Calculated properties

## ZnScY2 in P4mm
DFT (r2SCAN) results
mean Bader basin volume (Y): 26.6 Å³
mean Bader basin volume (Sc): 19.9 Å³
mean Bader basin volume (Zn): 29.4 Å³

## NiPt8 in I4/mmm
r2SCAN + spin-orbit coupling results
magnetic anisotropy constant: 2.55 MJ/m³
magnetic anisotropy energy: 2.2 meV per magnetic atom

## Ca2RhO4 in Cmmm
DFT (r2SCAN) results
Neel temperature: 24 K
mean field temperature: 276 K
magnon bandwidth: 326 meV

## Co8V in I4/mmm
r2SCAN + spin-orbit coupling results
magnetic anisotropy constant: -0.43 MJ/m³
magnetic anisotropy energy: -0.030 meV per magnetic atom

## Ni4VTi5 in Pmma
DFT (r2SCAN) results
states at the Fermi level per eV per atom of its element (Ti 3d): 1.03
states at the Fermi level per eV per atom of its element (V 3d): 0.72
states at the Fermi level per eV per atom of its element (Ni 3d): 0.48

## VTiI6 in P-31m
r2SCAN + spin-orbit coupling results
magnetic anisotropy constant: -0.017 MJ/m³
magnetic anisotropy energy: -0.030 meV per magnetic atom

## C4H7NO4 in P21
r2SCAN+rVV10 results
rms displacement at 298 K (O, a): 0.145 Å
rms displacement at 298 K (O, b): 0.199 Å
rms displacement at 298 K (O, c): 0.118 Å
rms displacement at 298 K (N, a): 0.127 Å
rms displacement at 298 K (N, b): 0.127 Å
rms displacement at 298 K (N, c): 0.107 Å

## diamond (C), complex of a substitutional P impurity and a substitutional As impurity
hybrid DFT (HSE06) results
remark: As_C–P_C(0) is lower with its parts further apart
binding energy (positive if they attract) (between neutral defects): 0.32 eV

## AlGaAs2 (001) with a Cr3Ge overlayer
r2SCAN with HSE06 band edges results
remark: this method failed its lab check
electron barrier: 1.07 eV
hole barrier: 0.67 eV

## Bi3La5Br in P63/mcm
r2SCAN+rVV10 results
field gradient Vzz (Bi): 11.6 ×10²¹ V/m²
field gradient's asymmetry (Bi): 0.14
quadrupole coupling size (Bi): 118 MHz
highest NQR line (Bi): 19.7 MHz
field gradient Vzz (Br): -5.37 ×10²¹ V/m²
field gradient's asymmetry (Br): 0.00

## SrCrAtO6 in P312
r2SCAN shifted to the HSE06 gap results
refractive index at 589 nm: 1.29

## bowieite (Rh2S3)
GW (G₀W₀@r2SCAN) results
theoretical band gap: 0.77 eV
measured: band gap 0.8 eV (300 K, thermal activation)

## MgP4O11 in P21/c, electron transport
HSE06 + spin-orbit coupling results
highest power factor over relaxation time (300 K): 3.1 ×10¹⁰ W/(m K² s)
highest power factor over relaxation time (600 K): 8.5 ×10¹⁰ W/(m K² s)
highest power factor over relaxation time (900 K): 14 ×10¹⁰ W/(m K² s)

## Na4HgP2 in R-3m, Na on Hg's site
DD-RSH-CAM results
remark: further charges may be stable
transition level above valence band (0/-1): 0.65 eV
transition level below conduction band (0/-1): 1.47 eV

## ThWO7Te in P21/c
DFT (r2SCAN) results
rms displacement along one axis at 0 K (Th): 0.029 Å
rms displacement along one axis at 0 K (W): 0.029 Å
rms displacement along one axis at 0 K (Te): 0.033 Å
rms displacement along one axis at 0 K (O): 0.059 Å

## V5Rb3O14 in P31m, temp. 300 K
DFT (r2SCAN) results
four phonon percent of heat carrying phonons scattering: 15
tunnelling percent of conductivity: 47